DFT results

Formula	Symmetry	Case	Theory	Remark	Highest optical phonon frequency at Γ [cm⁻¹]	measured
hexagonal gallium arsenide	P63/mmc	-	PET-OMat-S (machine-learned potential)	without LO-TO splitting	155	GaAs (F-43m): highest zone-centre phonon 268.2 cm⁻¹ (far-infrared ellipsometry)
half-Heusler yttrium platinum bismuthide	-	-	DFT (r2SCAN)	without LO-TO splitting	162	-
lead selenide	-	isolated sheet, uniaxial strain of +0.5% in the sheet plane, transverse to the shortest primitive vector	GFN1-xTB (tight binding)	without LO-TO splitting	200	-
monoclinic MgCd2Zn3O6	Cm	-	MACE-MPA-0 (machine-learned potential)	without LO-TO splitting	511	-
312 MAX phase Ti3C2Ge	-	(0001) biaxial strain, ε = -0.75%	DFT (PBEsol)	without LO-TO splitting	687	unstrained Ti3C2Ge (P63/mmc): highest zone-centre phonon 664 cm⁻¹ (highest Raman-active mode, A1g, Raman spectroscopy)
orthorhombic Cd6SiGeO2	Imm2	-	SevenNet-l3i5 (machine-learned potential)	without LO-TO splitting	272	-
cubic LaIr2	Fd-3m	-	PET-OMAD-S (machine-learned potential)	without LO-TO splitting	183	-
Ni2FeMo	P4/mmm	-	PET-OMat-S (machine-learned potential)	without LO-TO splitting	264	-
trigonal CdHgSeTe	P3m1	-1.5% axial strain in the [0001] direction	PBE+D3(BJ)	without LO-TO splitting	175	-
YScAl2N4	P2/m	-1% biaxial strain in the (001) plane	DFT (LDA)	without LO-TO splitting	705	-
tetragonal CdHgSe2	P-4m2	-	MACE-MPA-0 (machine-learned potential)	without LO-TO splitting	154	-
trigonal VCrMo4N6	P3m1	-	PET-OMat-S (machine-learned potential)	without LO-TO splitting	587	-
Al2PSb	P3m1	-1% uniaxial strain along [11-20]	DFT (PBEsol)	without LO-TO splitting	412	-
W2TeSe3	-	isolated sheet	DFT (PBE)	without LO-TO splitting	287	-
MoPt	P4/mmm	-	MACE-MPA-0 (machine-learned potential)	without LO-TO splitting	168	-
tetragonal AlIn2GaAs4	P-42m	+1.6% strain along [001], no Poisson relaxation	SevenNet-l3i5 (machine-learned potential)	without LO-TO splitting	302	-